Calculated properties

CsPbInCl6 (P312), biaxially strained by +1.5% in the (0001) plane by HSE06 → calculated bandgap energy 4.65 eV
C6N6O3 (P2_1), under an applied pressure of 2 GPa by r²SCAN+D3(BJ) → lattice constant a 5.400 angstrom, cell length b 7.579 angstrom, c-axis lattice parameter 8.688 angstrom, density ρ 1.987 g/cm³, ⟨dNN⟩ 1.255 angstrom; vs experiment: C6N6O3 (P21): a = 6.093, b = 7.504, c = 9.297 Å (293 K, on the paper's own axes)
Nb4CrOsB4 (P4/m) by RPA@PBEsol (remark: doubtful: it includes the strain energy of another functional's geometry) → formation energy from the elements -0.67 eV per atom
Ca5O4Se (C2/m) by SevenNet-l3i5 (machine-learned potential) → mean atomic volume 17.3 Å3/atom
anti-rutile Ti2N, [110]–[001] shear strain: +4.5% by HSE06 → density of states within about 0.2 eV of the Fermi energy 0.356 states/eV per atom, energy difference ΔE with respect to the unstrained lattice 12.89 meV atom⁻¹, shear component of the stress tensor 7.552 GPa
YGe3 (Cmcm), at 8 GPa by r²SCAN → density of states within about 0.2 eV of the Fermi energy 0.268 states/eV per atom
WRu3CoSi5 (P4mm), +1.2% biaxial strain in the (001) plane by r²SCAN → density of states within about 0.2 eV of the Fermi energy 0.453 states/eV per atom, energy difference ΔE with respect to the unstrained lattice 4.628 meV atom⁻¹, mean biaxial stress (tension positive) 5.268 GPa
Ir5Pt (P4/mmm) by PBEsol → density of states within about 0.2 eV of the Fermi energy 1.003 states/eV per atom
HfTiP (P-62m), +0.5% [11-20] uniaxial strain by PBEsol → density of states within about 0.2 eV of the Fermi energy 0.880 states/eV per atom, energy difference ΔE with respect to the unstrained lattice 0.284 meV atom⁻¹, applied uniaxial stress (σ > 0 for tension) 1.187 GPa
chalcopyrite CdGeAs2 (I-42d) by PET-MAD-S 1.6 (machine-learned potential) → elastic tensor component C44 38.99 GPa, Poisson's ratio (Voigt–Reuss–Hill average) 0.292, aggregate compressional wave velocity VP 4.284 km/s, transverse sound velocity vt of the polycrystalline aggregate 2.321 km/s, θD from the mean sound velocity 262.8 K; vs experiment: C44 43.2 GPa (single crystal), Poisson's ratio 0.32, longitudinal speed of sound 3.78 km/s, Debye temperature 257 K (chalcopyrite, 4.2 K, from elastic constants)
Ge2H8N2 (P21/c), at 2 GPa by HSE06+D3 → conduction-band effective mass 0.59 mₑ
NbCoSi (F-43m), in the MoCoSi lattice by r²SCAN → wavenumber of the lowest-lying optical phonon at the Brillouin zone centre (negative if imaginary) 312.2 cm⁻¹
SrMg2La (Fm-3m) by PBEsol → wavenumber of the lowest-lying optical phonon at the Brillouin zone centre (negative if imaginary) 107.5 cm⁻¹
LaRuC2 (Amm2) by r²SCAN → mean atomic volume 15.2 Å3/atom
OsO4 (I-42m), at 4 GPa by ωB97X → calculated bandgap energy 9.15 eV
Si7C (Pm), under an applied pressure of 5 GPa by Tersoff (force field) → mean atomic volume 16.3 Å3/atom
tetragonal KNbO3 by evGW@r²SCAN → calculated minimum direct energy gap 4.513 eV
Pb2SnTiO6 (Fm-3m), biaxially strained by +0.75% in the (001) plane by PBEsol → harmonic average of the effective mass of holes over crystal directions 0.503 mₑ, energy difference ΔE with respect to the unstrained lattice 1.233 meV atom⁻¹, mean biaxial stress (tension positive) 2.323 GPa
La2MnIr3P4 (P-4m2) by HISS → mean atomic volume 16.4 Å3/atom
CoFe8Pt3 (P2/m) by PBEsol+DMFT → highest long-lived on-site d-electron moment in the paramagnetic (PM) phase 2.115 μ_B, largest unscreened (instantaneous) d-shell local moment 2.552 μ_B
BaAgIn6 (P4/mmm) by HSE06 (remark: doubtful: it includes the strain energy of another functional's geometry) → formation energy from the elements -0.31 eV per atom
C24H16F4I2N2 (P-1), +2.4% [010] uniaxial strain by RS-DDH → calculated bandgap energy 5.30 eV
InAlAsSb (P2_1/m) by HSE06 → calculated bandgap energy 0.00 eV
Pd6SbTe2 (I4mm), biaxially strained by -1% in the (001) plane by PBEsol → density of states within about 0.2 eV of the Fermi energy 0.627 states/eV per atom, energy difference ΔE with respect to the unstrained lattice 1.362 meV atom⁻¹, mean biaxial stress (tension positive) -0.914 GPa